{"compound": "Nd2Ir3RhGe4", "space_group": "P-4m2", "system": "5 GPa", "method": "r²SCAN", "cell volume per atom [Å^3/atom]": 18}
{"compound": "CrAl3", "space_group": "I4/mmm", "method": "HISS", "remark": "not the ground state", "cell volume per atom [Å^3/atom]": 15}
{"compound": "Sr4SeTe3", "space_group": "Cmmm", "method": "vdW-DF-cx", "cell volume per atom [Å^3/atom]": 35}
{"compound": "Zr3TiSe8", "space_group": "Imm2", "method": "HSE06", "cell volume per atom [Å^3/atom]": 26}
{"compound": "PbSn2Se3", "space_group": "P-3m1", "method": "LDA", "cell volume per atom [Å^3/atom]": 26}
{"compound": "Ru2Ir9Co", "space_group": "P4/mmm", "system": "+0.5% isotropic strain within the (100) plane", "method": "SevenNet-l3i5 (machine-learned potential)", "cell volume per atom [Å^3/atom]": 14}
{"compound": "Mg2SeS", "space_group": "P-4m2", "method": "LDA", "cell volume per atom [Å^3/atom]": 24}
{"compound": "Au5NiSb", "space_group": "P4/mmm", "method": "vdW-DF3-opt1", "cell volume per atom [Å^3/atom]": 18}
{"compound": "Pd2Ge", "space_group": "P63/mmc", "method": "PBEsol", "cell volume per atom [Å^3/atom]": 15}
{"compound": "Ba3V2O7", "space_group": "I4/mmm", "system": "FM state", "method": "PBEsol", "remark": "doubtful", "cell volume per atom [Å^3/atom]": 13}
{"compound": "Mn6PdPt3Ni4", "space_group": "P1", "method": "PBEsol", "remark": "not the ground state", "cell volume per atom [Å^3/atom]": 13}
{"compound": "Ba5Hf4O13", "space_group": "I4/mmm", "system": "-1% uniaxial strain along [001]", "method": "CHGNet 0.3.0 (machine-learned potential)", "cell volume per atom [Å^3/atom]": 16}
{"compound": "LaZnIn", "space_group": "P63mc", "method": "PBEsol", "cell volume per atom [Å^3/atom]": 25}
{"compound": "TaRh2Al5", "space_group": "I4/mmm", "method": "PBEsol", "cell volume per atom [Å^3/atom]": 15}
{"compound": "ScTa6Nb2", "space_group": "P-3m1", "system": "uniaxial [11-20] strain of +1%", "method": "r²SCAN", "cell volume per atom [Å^3/atom]": 19}
{"compound": "K2HgSiTe4", "space_group": "I-42m", "system": "-0.75% uniaxial strain along [001]", "method": "HSE06", "cell volume per atom [Å^3/atom]": 34}
{"compound": "SnSi3C2Ge2", "space_group": "Cm", "system": "at 1.5 GPa", "method": "MACE-MPA-0 (machine-learned potential)", "cell volume per atom [Å^3/atom]": 16}
{"compound": "Ga6N2P3Sb", "space_group": "Pm", "method": "PBEsol", "cell volume per atom [Å^3/atom]": 18}
{"compound": "Ce2Li2O2TeS", "space_group": "Imma", "method": "r²SCAN", "cell volume per atom [Å^3/atom]": 19}
{"compound": "FePd4Pt4", "space_group": "C2/m", "method": "PBEsol", "cell volume per atom [Å^3/atom]": 14}
{"compound": "Sc2SnSe", "space_group": "Cmcm", "method": "PET-MAD-S 1.6 (machine-learned potential)", "cell volume per atom [Å^3/atom]": 22}
{"compound": "Pt5Rh2Al7", "space_group": "Cmmm", "method": "PET-OMat-S (machine-learned potential)", "cell volume per atom [Å^3/atom]": 14}
{"compound": "Sc2InGaO6", "space_group": "R3", "system": "uniaxial [11-20] strain of +0.75%", "method": "PBEsol", "cell volume per atom [Å^3/atom]": 11}
{"compound": "Se", "space_group": "R-3m", "system": "2 GPa", "method": "rVV10", "cell volume per atom [Å^3/atom]": 25, "expt.": "Se (P21/c) at ambient pressure: volume 29.25 Å³/atom (150 K, diffraction)"}
{"compound": "Pb4STe3", "space_group": "R-3m", "method": "PBEsol", "cell volume per atom [Å^3/atom]": 31}
{"compound": "Ni3Cu2Ga", "space_group": "Cmmm", "system": "+1% uniaxial strain along [001]", "method": "PBEsol", "cell volume per atom [Å^3/atom]": 11}
{"compound": "Cd4ZnHgSe6", "space_group": "P1", "method": "HSE06", "cell volume per atom [Å^3/atom]": 28}
{"compound": "AuCd2GaS4", "space_group": "I-42m", "method": "HSE06", "cell volume per atom [Å^3/atom]": 23}
{"compound": "Hg4Zn3Se2Te5", "space_group": "R3m", "method": "Stillinger-Weber (force field)", "cell volume per atom [Å^3/atom]": 30}
{"compound": "BaSrNiSbO6", "space_group": "F-43m", "system": "-1% isotropic strain within the (001) plane", "method": "PBEsol", "cell volume per atom [Å^3/atom]": 12}
{"compound": "NaNbSe2", "space_group": "P-6m2", "method": "r²SCAN", "cell volume per atom [Å^3/atom]": 21, "expt.": "NaNbSe2 (P63/mmc): volume 20.10 Å³/atom (diffraction)"}
{"compound": "NbTi2SSe5", "space_group": "P3m1", "method": "r²SCAN+rVV10", "cell volume per atom [Å^3/atom]": 22}